Be2BPS6 (space group C2); HSEsol; volume: 15.9 Å³ per atom
uranium difluoride dioxide (space group No. 166); r²SCAN; volume: 16.6 Å³ per atom; vs measured: volume 16.03 Å³/atom (diffraction)
ordered Rb$_{0.5}$K$_{1.5}$MnF$_{6}$ (space group No. 115); r²SCAN+U; volume: 15.4 Å³ per atom
lithium manganese(III,IV) oxide (space group No. 31); r²SCAN+U; volume: 9.8 Å³ per atom; vs measured: LiMn2O4 (Fd-3m): volume 10.01 Å³/atom (diffraction)
SrRhPdAs$_{2}$ (space group No. 119); r²SCAN; volume: 19.7 Å³ per atom
Li$_{3}$Mn$_{2}$Fe$_{3}$O$_{8}$ (space group No. 3); r²SCAN; volume: 9.2 Å³ per atom
CuCo(CN)2 (space group Cc); r²SCAN; volume: 14.5 Å³ per atom
CsCoCrCl6 (space group F-43m); r²SCAN; volume: 25.4 Å³ per atom